{"formula": "BaAl2Te4", "sg": "I422", "case": "(100) surface, 8.5 Å film", "xc": "HSE06", "ionisation energy [eV]": 6.00}
{"formula": "Hf3SSe5", "sg": "R3", "case": "sheet, 1 layer", "xc": "r²SCAN+D3(BJ)", "ionisation energy [eV]": 6.01}
{"formula": "BAlN2", "sg": "Pmn21", "case": "(100) surface, 7.1 Å film", "xc": "PBEsol", "ionisation energy [eV]": 5.32}
{"formula": "GeSn2N4(010) slab", "sg": "P21/m, No. 11", "case": "6.6 Å thick", "xc": "PBEsol", "ionisation energy [eV]": 5.88}
{"formula": "Ge(111) slab", "case": "13.1 Å thick hydrogen-passivated film", "xc": "LDA", "ionisation energy [eV]": 3.95}
{"formula": "Sc2InN3(110) slab", "sg": "I4/mmm, No. 139", "case": "6.9 Å thick", "xc": "PBE", "ionisation energy [eV]": 4.08}
{"formula": "ordered In0.6Ga0.4As(11-20) slab", "sg": "Cm, No. 8", "case": "8.4 Å thick", "xc": "r²SCAN", "ionisation energy [eV]": 5.18}
{"formula": "InAlPAs(11-20) slab", "sg": "R3m, No. 160", "case": "8.1 Å thick", "xc": "PBE+D3(BJ)", "ionisation energy [eV]": 5.21}
{"formula": "hexagonal LaCl3", "sg": "P63/m", "case": "(0001) surface, 8.8 Å film", "xc": "PBEsol", "ionisation energy [eV]": 7.20}
{"formula": "InGaAlP3(010) slab", "sg": "Cm, No. 8", "case": "8.0 Å thick", "xc": "revPBE+D3(BJ)", "ionisation energy [eV]": 5.52}
{"formula": "ZrNCl", "case": "neutral vacant Zr site (Va_Zr) in a sheet, 24 atoms/cell", "xc": "PBEsol", "remark": "doubtful", "ionisation energy [eV]": 6.58}
{"formula": "CdHgS2", "sg": "P3m1", "case": "(11-20) surface, 6.3 Å film", "xc": "PBE", "ionisation energy [eV]": 5.97}
{"formula": "2H-Si(10-11) slab", "case": "10.3 Å thick hydrogen-passivated film", "xc": "PW91", "ionisation energy [eV]": 4.69}
{"formula": "SbI3", "case": "two-dimensional crystal", "xc": "PBE", "ionisation energy [eV]": 6.35}
{"formula": "ordered Sc0.5In0.5N(010) slab", "sg": "Pmmn, No. 59", "case": "9.2 Å thick", "xc": "r²SCAN", "ionisation energy [eV]": 4.20}
{"formula": "HfSSe", "sg": "P3m1, No. 156", "case": "two-dimensional crystal, 5-layer-thick film", "xc": "PBE+D3(BJ)", "ionisation energy [eV]": 5.67}
{"formula": "Rb4HCl3(110) slab", "sg": "P4/mmm, No. 123", "case": "6.5 Å thick", "xc": "PBE", "ionisation energy [eV]": 3.97}
{"formula": "2H-WS2", "case": "two-dimensional crystal, 2-layer-thick film", "xc": "r²SCAN+rVV10", "ionisation energy [eV]": 5.52, "experiment": "WS2 (R3m): ionisation energy 5.74 eV (film, 1 layer)"}
{"formula": "α-PbO2-type TiO2(100) slab", "case": "9.1 Å thick", "xc": "PBE0", "ionisation energy [eV]": 9.35, "experiment": "TiO2 (phase not stated): ionisation energy 7.3 eV"}
{"formula": "InGaNAs(11-20) slab", "sg": "R3m, No. 160", "case": "5.4 Å thick", "xc": "PBEsol", "ionisation energy [eV]": 4.60}
{"formula": "Hf3S4Se2", "sg": "C2/m, No. 12", "case": "two-dimensional crystal, 2-layer-thick film", "xc": "PBE0@PBE", "ionisation energy [eV]": 6.66}
{"formula": "Al2CTe", "sg": "R3m", "case": "(11-20) surface, 9.0 Å film", "xc": "LDA", "ionisation energy [eV]": 4.45}
{"formula": "LiCuClBr", "sg": "P3m1", "case": "(11-20) surface, 15.5 Å film", "xc": "PBEsol", "ionisation energy [eV]": 5.05}
{"formula": "anhydrite II (CaSO4)", "case": "(100) slab, 10.5 Å thick", "xc": "PBEsol+D3(BJ)", "ionisation energy [eV]": 7.40}
{"formula": "SnO", "sg": "Pmn21", "case": "sheet, 4 layers", "xc": "PBE+D3(BJ)", "ionisation energy [eV]": 4.88, "experiment": "SnO (P4/nmm): ionisation energy 4.65 eV (film, p-type, measured in air, photoelectron spectroscopy in air)"}
{"formula": "WZ GaAs(10-10) slab", "case": "10.4 Å thick", "xc": "PBE0@PBE", "ionisation energy [eV]": 5.61, "experiment": "GaAs (F-43m): ionisation energy 5.47 eV (vacuum-cleaved surface)"}
{"formula": "tetragonal BiOI", "sg": "P4/nmm", "case": "sheet, 1 layer", "xc": "PBE+D3(BJ)", "ionisation energy [eV]": 6.26}
{"formula": "chalcopyrite CuAlTe2(110) slab", "case": "8.5 Å thick", "xc": "PBE+D4", "ionisation energy [eV]": 4.98}
{"formula": "beta-Si3N4(0001) slab", "sg": "P63/m, No. 176", "case": "7.3 Å thick", "xc": "PBE", "ionisation energy [eV]": 5.77}
{"formula": "BiSbSeTe2", "case": "two-dimensional crystal", "xc": "PBEsol", "ionisation energy [eV]": 5.12}
{"formula": "3R-InSe", "case": "two-dimensional crystal, 3-layer-thick film", "xc": "LDA", "ionisation energy [eV]": 5.53}
{"formula": "In2AlP3", "sg": "Imm2", "case": "(010) surface, 12.2 Å film", "xc": "RPBE", "ionisation energy [eV]": 5.23}